With RPA@r2SCAN, we obtain for InVHf2 (P4/mmm, No. 123) an energy of formation of -0.09 eV/atom. Calculations on AuMoZr2 (Fm-3m, No. 225) with r2SCAN+SOC yield an energy of formation of -0.30 eV/atom. Experiment gives unstrained Al2SiO5 (Pnma) a band gap of 9.1 eV (single crystal, XPS valence edge plus core-level electron energy loss onset). With DSH, we obtain for Al2SiO5 (Cmcm, No. 63) (on the lattice of Al2TiO5) a calculated band gap of 8.29 eV. Calculations on IrKSe2 (R-3m, No. 166) with PET-OMat-S+D3(BJ) (machine-learned potential) yield a lowest optical phonon at the zone centre (negative if imaginary) of 107.4 cm⁻¹. With SG4, we obtain for RbCsBr4 (C2/m, No. 12) a shear modulus (Hill average) of 2.85 GPa, a Young's modulus (Hill average) of 7.70 GPa, a highest zone-centre vibration of the computed cell of 214.7 cm⁻¹, an energy of mixing from CsBr2 and RbBr2 in the C2/m structure of 1.899 meV/atom, a Poisson's ratio (Hill average) of 0.351 and a longitudinal speed of sound in a polycrystal of 1.915 km/s. Calculations on Ag5Sc (P-62m, No. 189) with r2SCAN+SOC yield a density of states within about 0.2 eV of the Fermi level of 0.510 states/eV per atom. With DFT (r2SCAN), we obtain for PdZrBa2O6 (Fm-3m, No. 225) a static permittivity of 24.1. With DFT (r2SCAN), we obtain for SrSnSSe (P4/mmm) (remark: without LO-TO splitting) a top optical phonon of 220 cm-1. With DFT (r2SCAN), we obtain for In3GaN4 (Pmn2_1, No. 31) a calculated smallest direct gap of 0.441 eV. With RS-DDH, we obtain for LaCa4B3O10 (Cm, No. 8) (at 7.5 GPa) a calculated smallest direct gap of 7.797 eV. Calculations on TiCa2O4 (Pbam, No. 55) with DD-RSH-CAM yield a calculated smallest direct gap of 5.900 eV. In experiments on ScBa2SbO6 (Fm-3m), the band gap is 4.2 eV (powder, diffuse reflectance). Calculations on double perovskite ScBa2SbO6 with hybrid DFT (HSE06) yield a calculated smallest direct gap of 5.510 eV. Calculations on Pd3Mo (P6_3/mmc, No. 194) with HSE12s yield a lowest optical phonon at the zone centre (negative if imaginary) of 92.05 cm⁻¹. Calculations on ZrTl2Cl4Br2 (C2/m, No. 12) with DFT (r2SCAN) yield an energy of formation of -1.69 eV/atom. With DFT-LDA, we obtain for ZrCu2P2 (P-3m1, No. 164) a density of states within about 0.2 eV of the Fermi level of 0.143 states/eV per atom. With DFT-LDA, we obtain for NbHfZr2Se8 (C2/m, No. 12) (-1% biaxial strain in the (100) plane) a density of states within about 0.4 eV of the Fermi level of 0.360 states/eV per atom. With DFT-LDA, we obtain for AgSrSi (P6_3/mmc, No. 194) a density of states within about 0.2 eV of the Fermi level of 0.849 states/eV per atom. Calculations on Ta3NiPt (Fmm2) with DFT (PBEsol) (remark: doubtful: it relaxed to a cell whose proportions differ from the given one's by over 8%) yield a density of states within about 0.4 eV of the Fermi level of 0.784 states/eV per atom, a highest zone-centre vibration of the computed cell of 203.5 cm⁻¹ and an energy of mixing from Ta3Ni2 and Ta3Pt2 in the I4/mmm structure of -13.44 meV/atom. With PBEsol+SOC, we obtain for Sc3CoIn2 (P4/mmm) (-2.4% biaxial strain in the (110) plane) a largest spin moment on one atom of 0.796 μB and a largest orbital moment on one atom, in size of 0.037 μB. With DFT (PBEsol), we obtain for V2SrO6 (C2/m, No. 12) (+0.8% biaxial strain in the (010) plane) a static permittivity of 22.9. As measured, Fe3Pt (ordered fcc, Pm-3m) has an ordered moment of 2.7 μB (for Fe). Calculations on Fe3Pt (R-3m, No. 166) with PBEsol+SOC yield a density of states within about 0.2 eV of the Fermi level of 0.950 states/eV per atom, a largest spin moment on one atom of 2.756 μB and a largest orbital moment on one atom, in size of 0.082 μB. With DFT (PBEsol), we obtain for Nb2CSi (Pmn2_1, No. 31) a phonon-limited resistivity at 300 K of 35.6 μΩ cm. With DFT-LDA, we obtain for CuPdRhTi (Pmmm, No. 47) (remark: doubtful: it includes the strain energy of another functional's geometry) an energy of formation of -0.59 eV/atom. Calculations on ZnIrFeHf (F-43m, No. 216) (on the lattice of TiFeIrZn) with DFT-LDA yield a calculated band gap of 0.00 eV.